DFT results

CdZn5Se6 (#156) / DD-PBE0 / calculated band-gap energy: 2.0 eV; vs measured: CdZn5Se6 (alloy, F-43m): band gap = 2.43 eV (295 K, free-exciton photoluminescence)
TaAsO5 (P4/nmm) / HSE12 / calculated band-gap energy: 5.9 eV
SnSiS2Te2 (P21) / DD-r2SCANH / calculated band-gap energy: 2.5 eV
Ta4CoSi (I422) / DFT (LDA) / calculated band-gap energy: 0.0 eV
Ba3Bi2 (#164) / PBEsol+D3(BJ) / calculated band-gap energy: 0.0 eV
CaSn2Te3 (#164) / DFT-HSE06 / calculated band-gap energy: 0.9 eV
HfSH2 (#166) / SCAN+rVV10 / calculated band-gap energy: 1.1 eV
wurtzite ZnS (P63mc) / DD-r2SCANH / calculated band-gap energy: 4.0 eV; vs measured: band gap = 3.91 eV (2H, 2 K, gap at Gamma)
SbPTeSe2 (Cm) / HSE06+D3(BJ) / calculated band-gap energy: 0.4 eV
ZrIrSb (#216), (001) biaxial strain, ε = -3.6% / HSE03 / calculated band-gap energy: 1.7 eV; vs measured: unstrained ZrIrSb (F-43m): optical gap = 1.9 eV (diffuse reflectance)
LuCoZn (#74) / MGGAC / calculated band-gap energy: 0.0 eV
scheelite CaWO4 / optB88-vdW / calculated band-gap energy: 4.2 eV
KCa2InBr6 (#146), lattice fixed to that of KSr2InBr6 / B1WC / calculated band-gap energy: 4.7 eV
NiAs-type MgTe / RS-DDH / calculated band-gap energy: 1.6 eV; vs measured: MgTe (F-43m): band gap = 3.6 eV
RbNaTeBr6 (P312) / DFT-HSE06 / calculated band-gap energy: 3.4 eV
HfZr2PbO8 (#121), at p = 10 GPa / r2SCANh / calculated band-gap energy: 3.5 eV